Simulation summary

At the PBE level, cubic VCo$_2$Ge (space group Fm$\bar{3}$m) shows a net magnetic moment μ of 0.75 μ_B/atom.

At the PBE level, Ni4Hg3Sn3 (space group P2/m) (-1.5% biaxial strain in the (001) plane) shows a N(E) within ~0.2 eV of E$_F$ of 0.493 states/eV per atom, an E$_{strained}$ − E$_{unstrained}$ of 3.324 meV atom⁻¹ and a mean in-plane stress σ$_∥$ (positive = tensile) of -1.821 GPa.

According to PBE, Na2TaNbO6 (space group P4/mmm) has a bulk modulus B$_0$ of 188 GPa.

Experimentally, unstrained Ba2CuTlO5 (1201, P4/mmm) has a = 3.85, c = 9.54 Å. At the PBE level, Ba$_2$CuTlO$_5$ (Tl-1201) (+2% biaxial strain parallel to (001)) shows a lattice parameter a of 3.917 Å, a unit-cell edge length c of 9.598 Å, a ρ of 7.022 g/cm³, an average nearest-neighbor distance of 2.247 Å, a d$_{min}$(Ba–first shell) of 2.710 Å and a distance from Ba to its farthest first-shell neighbor of 2.864 Å.

At the PBE level, Pt2GeSi (space group Pmn21) (+0.75% biaxial strain in the (010) plane) shows an E$_{strained}$ − E$_{unstrained}$ of 0.951 meV atom⁻¹ and a mean in-plane stress σ$_∥$ (positive = tensile) of 1.420 GPa.

According to PBE, rhombohedral MgCdSe$_2$ (space group R3m) has a computed band gap E$_g$ of 1.27 eV.

According to PBE, Ti3Nb3Al2C4 (space group P3m1) (+1% uniaxial strain along [11-20]) has a N(E) within ~0.4 eV of E$_F$ of 0.323 states/eV per atom.

In experiments on unstrained SiC (P63mc), the volume is 10.34 Å³/atom (diffraction). At the PBE level, 2H-SiC (+1% biaxial strain parallel to (0001)) shows a V/N of 10.7 Å³/atom.

At the PBE level, trigonal CdZnSe$_2$ (space group P3m1) shows an electron effective mass of 0.08 m₀.

At the HSE06@PBE level, an isolated sheet of GeSb$_2$Te$_4$ (remark: doubtful) shows an ionization potential of 4.61 eV.

In the lab, PdCo (alloy, Fm-3m) shows a saturation moment per atom of 1.165 μB (magnetic induction). At the LDA level, rhombohedral PdCo (space group R$\bar{3}$m) shows a net magnetic moment μ of 1.07 μ_B/atom.

At the BLYP level, La2AgZn (space group P4/mmm) shows a N(E) within ~0.2 eV of E$_F$ of 1.108 states/eV per atom and an average band velocity magnitude at E$_F$ of 2.935 10⁵ m/s.

According to PBE, monoclinic AlGa$_5$N$_6$ (space group Cm) has a directionally averaged hole effective mass (harmonic mean) of 0.471 m₀.

According to vdW-DF-C09, trigonal CdMnSSe (space group P3m1) (FM state) has a net magnetic moment μ of 1.25 μ_B/atom.

Experimentally, CsPbBr3 (perovskite, Pnma) has a = 5.874 Å (on the paper's own axes). Experimentally, unstrained CsPbBr3 (orthorhombic, Pnma) has a density of 4.86 g/cm³. At the PBEsol level, orthorhombic CsPbBr3 (space group Pnma) (-1.2% biaxial strain in the (001) plane) shows a lattice parameter a of 9.561 Å, a lattice parameter b of 4.488 Å, a unit-cell edge length c of 16.83 Å, a ρ of 5.333 g/cm³, an average nearest-neighbor distance of 3.074 Å and a d$_{min}$(Br–first shell) of 2.858 Å.

At the r2SCAN level, cubic Bi (space group Fm$\bar{3}$m) shows a N(E) within ~0.2 eV of E$_F$ of 0.724 states/eV per atom and an average band velocity magnitude at E$_F$ of 12.60 10⁵ m/s.

According to PBE, cubic Rb$_2$KCrF$_6$ (keeping the Rb$_2$AgCrF$_6$ lattice) has a net magnetic moment μ of 0.30 μ_B/atom.

At the PBEsol level, Al2InN3 (space group I4/mmm) (on the lattice of Sc2InN3) shows an average nearest-neighbor distance of 2.088 Å and a mean bond length between the Al site and its 6 nearest neighbours of 2.245 Å.

At the PET-OMAD-S (machine-learned potential) level, LaAgO2 (space group R-3m) (at 2.5 GPa) shows a V/N of 18.5 Å³/atom.

At the PET-OMAD-S (machine-learned potential) level, monoclinic In$_4$GaBP$_6$ (space group Cm) shows a lowest zone-centre optic mode frequency (negative when imaginary) of 48.52 cm^-1.

According to HSE06@PBE, montroydite (HgO) (shear strain of +1.5% between the [001] and [100] directions) has a computed min. direct gap of 2.710 eV.

According to SevenNet-l3i5+D3(BJ) (machine-learned potential), AuAsP2Se7 (space group C2) (remark: without LO-TO splitting) has a top zone-centre optical mode of 429 cm^-1.

At the revPBE level, Cd2Zn3Se4Te (space group Imm2) (-3% biaxial strain in the (001) plane) shows a computed min. direct gap of 0.466 eV.

At the LDA level, B1 YSe (+2.4% (001) biaxial strain, out-of-plane dimension fixed) shows a N(E) within ~0.2 eV of E$_F$ of 0.500 states/eV per atom, an average band velocity magnitude at E$_F$ of 8.250 10⁵ m/s, an E$_{strained}$ − E$_{unstrained}$ of 18.52 meV atom⁻¹ and a mean in-plane stress σ$_∥$ (positive = tensile) of 5.270 GPa.